Simulation summary

Crystal	Symmetry	System	Theory	Result	experiment
Cu₂ZrS₃ (copper zirconium sulfide)	Cc	-	PBEsol	hole conductivity effective mass (directional harmonic mean) 0.690 m₀	-
MnP-type vanadium(II) sulfide	-	uniaxially strained by -0.8% along [100]	r2SCAN	cell parameter a 5.801 Å; b-axis lattice constant 3.220 Å; lattice parameter c 5.780 Å; crystallographic density D_x 5.106 g/cm3; average distance from each atom to its closest neighbor 2.319 Å; minimum first-shell coordination distance d_min of V 2.319 Å	VS (Pnma): a = 5.854, b = 3.31, c = 5.825 Å (diffraction, on the paper's own axes); unstrained VS (phase not stated): density 4.89 g/cm³ (specific gravity)
NbTiN (niobium titanium nitride)	P4/nmm	-	PBEsol	ΔH_f -0.97 eV per atom	-
Ga₂Al₅Sb₇ (gallium aluminum antimonide)	R3m	(0001)-plane biaxial strain: -1%	PBEsol	hole conductivity effective mass (directional harmonic mean) 0.127 m₀; E_strained − E_unstrained 2.209 meV per atom; average in-plane stress (tensile positive) -1.201 GPa	-
wurtzite gallium(III) phosphide	-	-	GFN1-xTB (tight binding)	V/N 22.5 Å³ per atom	GaP (F-43m): volume 20.24 Å³/atom (diffraction)
Pb₂ZnOsO₆ (lead zinc osmium oxide)	I4/m	-	PBEsol	V/N 12.4 Å³ per atom	-
MnPt5Ga4	P4/mmm	-	BEEF-vdW	net spin moment 0.42 μ_B/atom	-
CsRbCd2Bi2	P4mm	on the lattice of CsRbMg2Bi2	PBEsol	bulk modulus B_0 18 GPa	-
intermetallic Pt₅Cu₃	Cmmm	-	WC	mean density of states in a window of roughly ±0.2 eV centred on E_F 0.855 states/eV per atom	-
CsScH₂P₂O₈	P2₁/c	uniaxially strained by +1.5% along [100]	r2SCAN+D3(BJ)	static dielectric constant 7.7	-
Ge6SSe3Te2	P3m1	-	PET-MAD-S 1.6 (machine-learned potential)	single-crystal elastic constant C44 32.47 GPa; ν_VRH 0.217; polycrystalline longitudinal sound velocity 3.392 km s⁻¹; polycrystalline transverse sound velocity 2.038 km s⁻¹; Debye temperature derived from elastic moduli 230.7 K	-
SrCaV₂O₇ (strontium calcium vanadium oxide)	C2	-	PET-OMAD-S (machine-learned potential)	lowest zone-center optical phonon frequency (negative if imaginary) 80.77 cm^-1	-